Simulation summary

Gd2Ba3P4S16 in Pbcn; PBE; formation enthalpy: -1.20 eV atom⁻¹
rock-salt lanthanum monoantimonide in Fm-3m; optB88-vdW; formation enthalpy: -1.32 eV atom⁻¹; vs measured: formation enthalpy -261.1 kJ/mol (300 K, direct-reaction isoperibol calorimetry)
B2 GaNi in Pm-3m; RPBE; formation enthalpy: -0.33 eV atom⁻¹; vs measured: formation enthalpy -89.7 kJ/mol (give or take 0.02, by high-temperature direct synthesis calorimetry)
α-potassium ytterbium double tungstate; BLYP; formation enthalpy: -2.55 eV atom⁻¹